First-principles data

Experiment gives SiC (F-43m) at ambient pressure a volume of 10.35 Å³/atom (diffraction). When 3C-silicon carbide (at 6 gigapascals) is calculated with PBEsol, the atomic volume is 10.2 Å^3/atom. As measured, unstrained PbTe (altaite, Fm-3m) has a density of 8.164 g/cm³ (293 K). As measured, unstrained PbTe (fcc, Fm-3m) has a = 6.454 Å (298 K). When rocksalt lead telluride (uniaxial [111] strain of -1.5%) is calculated with PBE, the unit cell dimension a is 6.559 angstrom, the density is 7.883 g/cm^3, the average nearest-neighbour interatomic distance is 3.280 angstrom, the smallest first-neighbour distance of lead is 3.280 angstrom, the longest Pb–X distance (X = first-shell neighbor) is 3.280 angstrom and the mean transverse normal strain is 0.512 %. We ran PBE on orthorhombic Al3As2Sb (Imm2, No. 44) (remark: doubtful) and found that its ε∞ (isotropic average) is 10.62. When hexagonal nickel monosilicide (NiSi) (P63/mmc, No. 194) is calculated with r2SCAN (remark: doubtful: it includes the strain energy of another functional's geometry), the energy relative to the Pmmn phase is 38.58 meV per atom.